Calculated properties

Cs2Sr2Cl3I3 [P-4m2, no. 115] was studied in DFT (PBEsol), where its formation energy from the elements equals -2.22 eV per atom.
Within DFT (PBE), a sheet of Ge2PBr (+2.4% uniaxial strain along a shortest lattice vector, other dimensions held) is found to have an electron affinity of 4.61 eV.
Within DFT (PBEsol), Cd5S3SeTe [Imm2, no. 44] (remark: doubtful) is found to have a mh* (harmonic average over directions) of 0.193 m₀.
ZrPtSe4 [P2/m, no. 10] was studied in PBE+D3(BJ), where its smallest first-neighbour distance of zirconium equals 2.662 Å and its maximum first-shell bond length around zirconium equals 2.683 Å.
rock-salt vanadium mononitride [Fm-3m, no. 225] was studied in GFN1-xTB (tight binding), where its mean atomic volume equals 8.3 Å^3/atom. In the lab, it shows a volume of 8.79 Å³/atom (diffraction).
Within MACE-MPA-0 (machine-learned potential), Ag3Cu2NiSn2 [Pmm2, no. 25] is found to have a B0 of 85 GPa.
Within vdW-DF-C09, KBiRu2O6 [Imm2, no. 44] (-3% uniaxial strain along [001]) is found to have a total magnetic moment per atom of 0.32 μB per atom.
In3GaSe4 [I-42m] was studied in r2SCAN meta-GGA, where its mean atomic volume equals 27.2 Å^3/atom.
CuAuSb [P4/nmm, no. 129] was studied in PET-OMat-S (machine-learned potential), where its formation energy from the elements equals 0.10 eV per atom.
Within r2SCAN+rVV10, Sn2SiGe3 [P3m1] (remark: doubtful: it includes the strain energy of another functional's geometry) is found to have a formation energy from the elements of 0.07 eV per atom.
RuFe [Cmmm] (at 16 GPa) was studied in DFT (PBE), where its total magnetic moment per atom equals 1.49 μB per atom.
NbP [I41md] was studied in revPBE, where its formation energy from the elements equals -1.00 eV per atom.
Within PET-OMat-S (machine-learned potential), MnIn2O4 [Fd-3m, no. 227] (remark: without LO-TO splitting) is found to have a highest phonon wavenumber at q = 0 (without LO–TO splitting) of 552 1/cm.
Rh2PtNi [P3m1] was studied in PET-OMat-S (machine-learned potential), where its B0 equals 227 GPa.
InGa3Sb4 [R3m, no. 160] (on the lattice of InAl3Sb4) was studied in PET-OMAD-S (machine-learned potential), where its lowest zone-center optical phonon frequency (negative if imaginary) equals 29.72 1/cm.
Within DFT (PBE), CrNbN2 [P4/mmm, no. 123] is found to have a total magnetic moment per atom of 0.56 μB per atom.
Within r2SCAN meta-GGA, Sn3SSe2 [Immm, no. 71] is found to have a calculated bandgap energy of 0.00 eV.
fcc copper was studied in DFT (PBEsol), where its density of states N(E) averaged over approximately EF ± 0.2 eV equals 0.299 states/eV per atom, its mean Fermi velocity ⟨vF⟩ equals 10.85 10⁵ m/s, its shear modulus (VRH average) equals 60.45 GPa, its E_VRH equals 161.9 GPa, its ν_VRH equals 0.339 and its vL (polycrystal) equals 5.164 km/s. Experiment gives it a shear modulus of 44 GPa (approximate), a Young's modulus of 129.8 GPa (298 K, OFHC grade), a Poisson's ratio of 0.35 (fcc, 293 K) and a longitudinal speed of sound of 4560 m/s.
Ta2AsP [Imm2] was studied in DFT (PBE), where its length of lattice vector a equals 3.381 Å, its lattice constant b equals 3.421 Å, its length of lattice vector c equals 11.60 Å, its density ρ equals 11.58 g/cm³, its avg. NN distance rNN equals 2.561 Å and its smallest first-neighbour distance of tantalum equals 2.532 Å.
Ga3P2As [Cc, no. 9] (-3% biaxial strain in the (001) plane) was studied in DFT (PBEsol), where its mh* (harmonic average over directions) equals 0.191 m₀, its energy difference ΔE with respect to the unstrained lattice equals 23.63 meV/atom and its average of the two in-plane principal stresses (tension taken as positive) equals -6.170 GPa.
ZrSnSSe3 [P3m1, no. 156] was studied in PBE+D3(BJ), where its calculated bandgap energy equals 0.37 eV.
Within DFT (PBE), Cs2TeSe2 [Cmc21, no. 36] (+1.6% uniaxial strain along [010]) is found to have a mh* (harmonic average over directions) of 1.554 m₀, an energy difference ΔE with respect to the unstrained lattice of 0.502 meV/atom and a uniaxial stress (+ tensile, − compressive) of 0.294 GPa.
Within MACE-MPA-0 (machine-learned potential), TaNb3C2N2 [Pmm2] (-1.5% biaxial strain in the (100) plane) is found to have an energy difference ΔE with respect to the unstrained lattice of 8.965 meV/atom and an average of the two in-plane principal stresses (tension taken as positive) of -8.760 GPa.
Cs2MnFeS4 [Imm2] (-3% biaxial strain in the (001) plane) was studied in optB88-vdW (remark: not the ground state; doubtful), where its density of states N(E) averaged over approximately EF ± 0.2 eV equals 0.286 states/eV per atom and its electron spin polarization in an energy window around EF equals 1.37 %.